Simulation summary

K4ZnBiAs in R3m (-1% equibiaxial strain in (10-10)) was studied in PET-OMAD-S (machine-learned potential) (remark: without LO-TO splitting), where its highest Γ-point phonon frequency equals 306 cm^-1.
Cs3Tl2Cl5 in P4/mmm was studied in LDA, where its effective mass of electrons equals 0.41 m_e.
Within PBE, Sn2Si3C5 in Cm (+2.4% uniaxial strain along [010], other dimensions held) is found to have an average nearest-neighbor distance ⟨d_NN⟩ of 1.962 Å, a minimum distance from C to its nearest neighbors of 1.880 Å and a maximum distance from C to its first-shell neighbors of 2.211 Å.
Within PBEsol, Na6SnWO8 in P2 (remark: doubtful) is found to have an effective mass of electrons of 0.96 m_e.
Within r²SCAN, ZrTaNb4N6 in C2/m is found to have an enthalpy of formation of -1.3 eV atom⁻¹.
Within PBE+D3(BJ), HfTi4Se10 in P-3m1 (+0.75% uniaxial strain along [1-100]) is found to have a cell parameter a of 3.552 Å, a c-axis lattice parameter of 29.37 Å, a density of 6.026 g/cm³, an average nearest-neighbor distance ⟨d_NN⟩ of 2.568 Å, a minimum distance from Se to its nearest neighbors of 2.551 Å and a maximum distance from Se to its first-shell neighbors of 2.638 Å.
Within PBE+D3, ZnGeN2 in R3m is found to have a stiffness matrix element C44 of 66.18 GPa.
W2O5 in Cmmm (-0.5% equibiaxial strain in (001)) was studied in rev-vdW-DF2, where its maximum distance from O to its first-shell neighbors equals 2.184 Å and its strain along the (001) plane normal equals 0.037 %.
Within PBEsol, ilmenite LiNbO3 (remark: doubtful: it includes the strain energy of another functional's geometry) is found to have a relative energy E_rel (reference: R-3c structure) of -12.92 meV per atom.
FeSi2 in P4/mmm (-0.75% [100] uniaxial strain) was studied in PBE, where its volume per atom equals 13 Å³/atom. Experiment gives unstrained FeSi2 (P4/mmm) a volume of 12.47 Å³/atom (diffraction).
Cd8SSe4Te3 in P3m1 (-0.5% equibiaxial strain in (0001)) was studied in PBE, where its volume per atom equals 31 Å³/atom.
Within r²SCAN, Li2SiO3 in Cmc2_1 (-2.4% equibiaxial strain in (100)) is found to have an effective mass of electrons of 0.56 m_e.